* perovskite NdO3Sc: r²SCAN+rVV10 heat of formation -3.86 eV atom⁻¹
* orthorhombic GaNdO3: vdW-DF3-opt2 (remark: without LO-TO splitting) top zone-centre optical mode 659 cm⁻¹
* La3Te4 in I-43d: PBE a-axis length 9.690 Å [experimental value: a = 9.634 Å (Th3P4 type)]
* hematite (Fe2O3): PBE (remark: in its own antiferromagnetic order) magnetic moment per atom 0.00 μB per atom [experimental value: saturation moment per atom = 0.002 μB (α (hematite), in a saturating field, along perpendicular to [111], weak ferromagnetic moment of canted antiferromagnet)]
* CaCl2-type Br2Ca in Pnnm: HSE06+D3 theoretical band gap 5.87 eV
* α-O8W2Zr: revTPSS a-axis length 9.262 Å [experimental value: a = 9.154 Å (cubic)]
* NaH in Fm-3m: SCAN a-axis length 4.744 Å [experimental value: a = 4.88 Å (rock salt, X-ray diffraction)]
* tetragonal STl in I4/mcm, using the r2SCAN-rVV10 relaxed structure: G0W0@PBE theoretical band gap 1.17 eV [experimental value: band gap = 0.9 eV]
* ulexite (NaCaB5O6(OH)6·5H2O): PBEsol heat of formation -1.72 eV atom⁻¹
* LiH in Fm-3m: r²SCAN+D4 (remark: without LO-TO splitting) top zone-centre optical mode 609 cm⁻¹ [experimental value: highest zone-centre phonon = 592 cm⁻¹ (zone-centre TO phonon)]
* Nb2SnC MAX phase in P63/mmc: HSE06 C33 289 GPa, C44 118 GPa, C66 88.6 GPa
* As2K3S8Sm in C2/c: rev-vdW-DF2 heat of formation -0.96 eV atom⁻¹
* B3CsGeO7 in Pna2_1: r²SCAN a-axis length 9.608 Å, cell parameter along the b axis 9.846 Å, c-axis length 7.016 Å [experimental value: a = 9.542, b = 9.823, c = 7.009 Å (293 K, diffraction, on the paper's own axes)]
* HgCr2S4 in Fd-3m: PBEsol V/N 18.7 Å³ per atom
* α-Ta2C in P-3m1: HSE06+D3 heat of formation -0.78 eV atom⁻¹ [experimental value: formation enthalpy = -47.2 kcal/mol (298 K)]
* CSnZr2 MAX phase: optB88-vdW C33 237 GPa, C44 90.0 GPa, C66 79.4 GPa